Compound  Symmetry  System  Method  Mean atomic volume [Å^3/atom]  observed
tetragonal Cu2InBSe4  I-4  -  HSE06  20.8  -
antiperovskite Ca3AuN  -  [001] axis strained uniaxially by -2.4%  optB88-vdW  21.7  unstrained Ca3AuN (Pm-3m): volume 22.42 Å³/atom (diffraction)
cubic TaRuSb  F-43m  -  r2SCAN  19.5  -
rhombohedral KZn2BO3Br2  R32  -  r2SCAN  22.4  -
tetragonal Cs2CdZrO4  I-4  -  r2SCAN  21.8  -
monoclinic Ba2SrIn2As4  C2/m  -  PBEsol  29.1  -
tetragonal Ti5W  P4/mmm  -  r2SCAN+SOC  16.9  -
trigonal BaZnOS  P3m1  -  MACE-MPA-0 (machine-learned potential)  22.1  BaZnOS (Cmcm): volume 19.47 Å³/atom (240 K, diffraction)
Sc2InAlN4  P4mm  -  r2SCAN  11.1  -
SiCN2  Pmn21  +3% biaxial strain in the (001) plane  PBEsol  9.2  -
B19 VPt  Pmma  +1.5% uniaxial strain along [001]  MEAM (force field)  14.2  unstrained VPt (P4/mmm): volume 14.08 Å³/atom (diffraction)
tetragonal WTiSi2  P4mm  -  LAK  14.6  -
cubic YScAuAg  F-43m  -  r2SCAN  21.5  -
cubic ZrTiV4  F-43m  -  r2SCAN  15.6  -
rhombohedral Rh2PtNiAl4  R-3m  -  HSEsol  12.9  -
Pt3Cu2  R-3m  at 8 GPa  r2SCAN  13.5  -